Calculated properties

| crystal | space group | theory | remark | result | observed |
|---|---|---|---|---|---|
| rhombohedral PbOsF6 | R-3m | SevenNet-0 (machine-learned potential) | without LO-TO splitting | top optical phonon 568 cm⁻¹ | - |
| cubic PuSi | Fm-3m | PBEsol+SOC | not the ground state | net moment 2.12 μB per atom | PuSi (Pnma): saturation moment per atom = 0.165 μB (saturation magnetisation) |